ZnRu2W (Fm-3m, no. 225) by PET-OMAD-S (machine-learned potential) => average volume per atom 14 Å³/atom
K2NbO3F (I4mm) by vdW-DF3-opt1 => average volume per atom 15 Å³/atom
V2TaZrGe2 (P4mm, no. 99) by MACE-MPA-0 (machine-learned potential) => average volume per atom 16 Å³/atom
ZrPtS2Se2 (Pm) by HSE06+D3(BJ) => average volume per atom 20 Å³/atom
Ba4CaTe5 (I4/mmm) by PET-OMat-S (machine-learned potential) => average volume per atom 42 Å³/atom
ZnMoV2 (P4/nmm, no. 129) by MACE-MPA-0 (machine-learned potential) => average volume per atom 14 Å³/atom
InNb8 (Fmmm, no. 69) by SevenNet-l3i5 (machine-learned potential) => average volume per atom 19 Å³/atom
MgSrAu2Zn2 (P-3m1) by PET-OMat-S (machine-learned potential) => average volume per atom 22 Å³/atom
VNb2HfC4 (I4/mmm, no. 139) by PET-MAD-S 1.6 (machine-learned potential) => average volume per atom 11 Å³/atom
YSr2SbO6 (C2/m, no. 12) by r2SCAN => average volume per atom 14 Å³/atom
Al3Cu2PtRh2 (Cmm2, no. 35) by PBEsol => average volume per atom 13 Å³/atom
Pt3PdTi4Ge4 (P-43m, no. 215) by PBEsol => average volume per atom 17 Å³/atom
rhombohedral Sb (R-3m), +3% biaxial strain in the (10-10) plane by r2SCAN => average volume per atom 33 Å³/atom; vs expt.: unstrained Sb (R-3m): volume = 29.99 Å³/atom (78 K, diffraction)
ordered In0.5Ga0.5S0.25Se0.75 (Pm, no. 6), (001) plane strained biaxially by -3% by HSE06+D3(BJ) => average volume per atom 24 Å³/atom
Mo2W2ZrC5 (P3m1, no. 156) by r2SCAN => average volume per atom 11 Å³/atom
GaTlNa2Se6 (Cm, no. 8) by r2SCAN => average volume per atom 27 Å³/atom
AlMgBa (I4/mmm, no. 139), under uniaxial strain of +2% in the [110] direction by HSEsol => average volume per atom 31 Å³/atom
InGa3SbAs3 (Pm) by HSE06 => average volume per atom 26 Å³/atom
Mg3NCl2I (Pm, no. 6) by HSE06 => average volume per atom 24 Å³/atom
α-O (C2/m) by HSE06+D3(BJ) => average volume per atom 21 Å³/atom
Al2Cu (Pmmm) by HSE06 (remark: doubtful: it relaxed to a cell whose proportions differ from the given one's by over 8%) => average volume per atom 15 Å³/atom; vs expt.: Al2Cu (I4/mcm): volume = 14.96 Å³/atom (diffraction)
Al6NbZr (Cmmm, no. 65) by r²SCAN-L => average volume per atom 16 Å³/atom
MoHf3CN3 (Pm-3m, no. 221) by r2SCAN => average volume per atom 12 Å³/atom
MoSi2-type Zr2Pd (I4/mmm) by PBEsol => average volume per atom 19 Å³/atom; vs expt.: volume = 19.87 Å³/atom (diffraction)